Benchmark for BCl (P42/nmc)

Volume
- calculated, r2SCAN+D3(BJ): 21.53 Å³/atom
- calculated, DFT (LDA): 19.29 Å³/atom
- calculated, rVV10: 20.92 Å³/atom
- calculated, HSE06+D3: 23.91 Å³/atom
- calculated, PET-OMat-S+D3(BJ) (machine-learned potential): 21.93 Å³/atom
- experiment: 22.29 Å³/atom (diffraction)

Highest zone-center phonon (calculated without LO-TO splitting)
- calculated, DFT (LDA): 1379 cm⁻¹
- calculated, rVV10: 1338 cm⁻¹
- calculated, PET-OMat-S+D3(BJ) (machine-learned potential): 1367 cm⁻¹
- calculated, HSE06+D3: 1390 cm⁻¹
- calculated, r2SCAN+D3(BJ): 1374 cm⁻¹
- experiment: 1302 cm⁻¹ (Raman and infrared spectroscopy)

Density
- calculated, HSE06+D3: 1.607 g/cm³
- experiment: 1.724 g/cm³ (single crystal, X-ray density, single-crystal X-ray diffraction)